Computed values

SbVSe4 (P63/mmc) (-3.6% biaxial strain in the (0001) plane, other dimensions held) was studied in PBE+D3(BJ), where its calculated band gap equals 0.0 eV.
Within GGA-PBEsol, the nickel cadmium germanide Ni4Cd3Ge3 (P2/m) is found to have a shortest distance from Cd to its first shell of neighbours of 2.573 Å and a longest distance from Cd to its first shell of neighbours of 3.121 Å.
Within r²SCAN, ordered Si0.5Ge0.5 (Pmm2) (+1.5% biaxial strain in the (001) plane) is found to have a volume of 22 Å³/atom.
W3VS4Se4 (P3m1) was studied in PBE+D3(BJ), where its volume equals 18 Å³/atom.
Within mBJ, CdCl2-type CoCl2 is found to have a calculated band gap of 3.6 eV. In the lab, it shows an optical gap of 3.35 eV (single crystal, charge-transfer absorption edge).
Nb2CN (Cmmm) (+0.75% shear strain between [010] and [001]) was studied in GGA-PBE, where its density of states within about 0.4 eV of the Fermi level equals 0.398 states/eV per atom.
Within PET-MAD-S 1.6 (machine-learned potential), zinc-blende SnC (F-43m) is found to have a volume of 16 Å³/atom.
Within GGA-PBE, an atomically thin sheet of Sb2Te3 (+1.5% biaxial strain in its plane) is found to have an electron affinity of 4.7 eV.
Within PBE0, 3R-MoSSe (R3m) (at 4 GPa) is found to have a calculated smallest direct gap of 3.075 eV.
4H-SnS2 (P63mc) (+1.6% biaxial strain in the (0001) plane) was studied in HSE, where its calculated smallest direct gap equals 2.239 eV. Measurements on unstrained SnS2 (CdI2 type, P-3m1) find a smallest direct gap of 2.88 eV (single crystal, forbidden direct transitions, optical absorption).
AlSb (P63/mmc) was studied in GGA-PBEsol, where its density equals 5.341 g/cm³, its mean distance to the nearest neighbour equals 2.849 Å, its lattice constant a equals 4.061 Å, its lattice constant c equals 6.474 Å and its shortest distance from Al to another atom equals 2.849 Å. When AlSb (cubic, F-43m) is measured, the density is 4.26 g/cm³ (298 K).
CuV2S4 (Fd-3m) was studied in r²SCAN, where its density of states within about 0.4 eV of the Fermi level equals 0.583 states/eV per atom, its spin polarisation near the Fermi level equals 91.86 % and its largest spin moment on one atom equals 1.560 μB.
TiNb5N6 (Cmmm) was studied in DFT-LDA, where its calculated band gap equals 0.0 eV.
Within SCAN, ordered Ga0.5Al0.5N (P4/mmm) is found to have a volume of 9 Å³/atom.
the indium gallium aluminum antimonide In2Ga3AlSb6 (P3m1) was studied in PBE+D3(BJ), where its bulk modulus equals 47 GPa.
Within GGA-PBEsol, the copper tungsten oxide CuWO3 (Pm-3m) is found to have a density of 8.512 g/cm³, a mean distance to the nearest neighbour of 2.091 Å, a lattice constant a of 3.863 Å and a mean distance from the Cu site to its 12 nearest neighbours of 2.731 Å.